DFT results

crystal	space group	case	method	remark	result	experimental value
Ag8Ge	#139	-	LDA	doubtful: it includes the strain energy of another functional's geometry	energy of formation 0.06 eV per atom	-
NaBeAs	P63/mmc	Pb substituting for Na, 1 in 8	PBEsol	-	substitution energy 1.70 eV	-
AlZnTi2(110) surface	#123	7.9 Å thick layer	PBEsol	-	work function 4.03 eV	-
Cu2CoRuTi4(110) surface	#99	8.6 Å thick layer	r2SCAN	doubtful	density of states within about 0.2 eV of the Fermi level 0.780 states/eV per atom; spin polarisation near the Fermi level -0.91 %; largest spin moment on one atom 1.558 μB	-
CoCr15	#221	-	PBEsol	doubtful	density of states within about 0.4 eV of the Fermi level 0.835 states/eV per atom; spin polarisation near the Fermi level 13.37 %; largest spin moment on one atom 0.972 μB	-
In2AuPd8	#12	-	PBEsol	-	bulk modulus 175 GPa	-
PdLaSb2	-	slab cut parallel to the (100) plane, thickness ≈ 9 Å, Bi substituted for the outermost Sb	PBEsol	-	work function 3.72 eV	-
4H-SnS2	-	-	r2SCAN+D3(BJ)	-	lattice constant a 3.660 Å; lattice constant c 11.91 Å	a = 3.647, c = 11.811 Å (4-layer polytype)
CoTeS2	#166	P_S, 25% P doping	r2SCAN+rVV10	-	density of states within about 0.4 eV of the Fermi level 0.513 states/eV per atom	-
Al2VHf3C2	#156	v_Al^{0} (next to 6 Al and 6 Hf), supercell size: 32 atoms	HSE12s	-	density of states within about 0.4 eV of the Fermi level 0.318 states/eV per atom; spin polarisation near the Fermi level -12.17 %; largest spin moment on one atom 1.470 μB	-
InGa3Se4Te2	Cm	neutral In interstitial, 30-atom cell	PBEsol	-	theoretical gap between filled and empty levels 0.000 eV	-
Ag4Pd3	#71	-	PBEsol	without LO-TO splitting	top optical phonon 199 cm⁻¹	-
Al6ZrSc2	#191	-	PET-MAD-S 1.6 (machine-learned potential)	-	lowest optical phonon at the zone centre (negative if imaginary) 112.0 cm⁻¹	-
Ga2Mo2C	#194	-	LDA	doubtful: it includes the strain energy of another functional's geometry	energy of formation -0.20 eV per atom	-
CoGdSi3	#42	-	PBEsol	-	volume 15.4 Å³ per atom	-
SnMgAt4	#12	two-dimensional crystal, 1 monolayer	rVV10	-	cleavage energy 0.28 J/m²	-
ZnN6	C2	Mo substituting for Zn, 12.5% Mo	r2SCAN	-	net spin moment of the cell 2 μB	-
Ti2GaN	P63/mmc	Al substituting for Ga, 1 in 8	HSE06	-	substitution energy 0.15 eV	-
Cu3BaO4	#65	-	PBEsol	-	lattice constant a 5.469 Å; lattice constant b 10.94 Å; lattice constant c 3.932 Å	a = 5.5, b = 10.98, c = 3.92 Å (diffraction, on the paper's own axes)
Ga3N2P	C2	(100) surface, 15.2 Å film	r2SCAN	-	surface energy 0.99 J/m²	-
beta-CdC2O4	-	Si_C, 25% Si doping	evGW0@r2SCAN	-	theoretical widest gap near the Fermi level 5.622 eV; theoretical gap between filled and empty levels 5.622 eV	-
V3Te2	#139	Se_Te, site fraction 1/10	OFR2	doubtful: it includes the strain energy of another functional's geometry	substitution energy -0.80 eV	-
Zr2S	#164	Se_S, site fraction 1/9	r2SCAN	-	lattice constant a 3.531 Å; lattice constant c 5.700 Å; mean distance from the doped site to its 6 nearest neighbours 2.659 Å; change in volume per atom 0.963 %	-
Pd8BaP2	#12	-	r2SCAN	-	theoretical band gap 0.00 eV	-